Compound	Space group	expt.	Theory	Remark	Result
Tl2(CN2)3	R-3c	-	HSE06	-	computed least direct gap 2.24 eV; computed band gap with spin-orbit coupling 2.23 eV; density 5.14 g/cm³; energy above competing phases 514 meV/atom
BaHgTe2	I4/mcm	-	HSE06	-	computed least direct gap 1.42 eV
LuHO	F-43m	-	HSE06	-	computed least direct gap 5.61 eV; computed band gap with spin-orbit coupling 5.03 eV
Cs2HgO2	I4/mmm	-	HSE06	-	computed least direct gap 3.58 eV
Sr2RuO4	Pbam	-	HSE06	-	computed least direct gap 2.66 eV
LaAu3O6	P21/m	-	HSE06	-	computed least direct gap 3.37 eV
Ga2S3	P42nm	Ga2S3 (monoclinic, Cc): band gap 3.05 eV (single crystal, 300 K, thermoreflectance); Ga2S3 (α): density 3.65 g/cm³	HSEsol	-	computed least direct gap 3.33 eV; density 3.12 g/cm³; energy above competing phases 92 meV/atom
SmDyAl2O6	Pmn21	-	HSE06	4f levels left out	computed least direct gap 6.89 eV
HgCd3Cl4F4	P-3m1	-	HSE06+D3	-	computed least direct gap 3.62 eV; computed band gap with spin-orbit coupling 3.56 eV; density 5.57 g/cm³; energy above competing phases 15 meV/atom
Bi6SeO12	R-3	-	HSE06	-	computed least direct gap 3.25 eV; computed band gap with spin-orbit coupling 2.87 eV
Ba3AgTeO6Cl	P21/m	-	HSE06	-	computed least direct gap 2.45 eV; computed band gap with spin-orbit coupling 2.43 eV
LiFeO2	P63mc	LiFeO2 (cubic, Fm-3m): density 4.368 g/cm³ (single crystal)	HSE06	-	computed least direct gap 2.67 eV; density 4.30 g/cm³; energy above competing phases 54 meV/atom
Ba9H2F16	I4/mmm	-	HSE06	-	computed least direct gap 4.36 eV
ScAlF6	Fm-3m	-	HSE06	-	computed least direct gap 9.22 eV
Bi2Zn2Sb4Te4Se3S4	P-3m1	-	HSE06	-	computed least direct gap 0.71 eV; computed band gap with spin-orbit coupling 0.24 eV
TlBiO3	Pcca	-	HSE06	-	computed least direct gap 1.75 eV
PmAlO3	Pnma	-	BEEF-vdW	4f levels left out	computed least direct gap 4.55 eV
BiCuO2	C2/m	-	r2SCAN	-	computed least direct gap 1.72 eV
YAlO3	Ia-3	-	HSE06	-	computed least direct gap 6.16 eV
wurtzite MgS	P63mc	-	HSE06	-	computed least direct gap 4.53 eV
Cs7GeAs7S15	P1	-	HSE06	-	computed least direct gap 2.84 eV
Tl2MoO6	C2/c	-	HSE06	-	computed least direct gap 1.87 eV
Na2W2O7	P21/c	-	r2SCAN	-	computed least direct gap 3.23 eV
Li10Ca2Te3Se4	P-3m1	-	HSE06	-	computed least direct gap 3.20 eV; computed band gap with spin-orbit coupling 2.30 eV
Zn2TiO4	Pnma	Zn2TiO4 (cubic inverse spinel, Fd-3m): optical gap 3.44 eV (direct Tauc plot, phase assigned within multiphase powder, diffuse reflectance Tauc plot); Zn2TiO4 (spinel, Fd-3m): density 5.12 g/cm³	HSE06	-	computed least direct gap 4.80 eV; density 4.16 g/cm³; energy above competing phases 58 meV/atom
W4(N2)(N3Br)(N3)22	P1	-	HSE06+D3	-	computed least direct gap 2.59 eV; density 2.47 g/cm³
Ba7Ir2O13	P1	-	HSE06	-	computed least direct gap 1.94 eV
BiHgO2Cl	P21/m	-	HSE06	-	computed least direct gap 3.26 eV
CuHgBe2InTe5	P21	-	HSE06	-	computed least direct gap 1.68 eV; computed band gap with spin-orbit coupling 1.36 eV; density 6.21 g/cm³; energy above competing phases 34 meV/atom
RbCuHfS3	Cmcm	band gap 1.7 eV (powder, diffuse reflectance)	HSE06	-	computed least direct gap 1.70 eV; computed band gap with spin-orbit coupling 1.70 eV; density 5.17 g/cm³; energy above competing phases -75 meV/atom
BiFeO2(O2)	P2/c	-	r2SCAN+U	-	computed least direct gap 2.31 eV
MgCoFeO4	Imma	-	HSE06	-	computed least direct gap 3.39 eV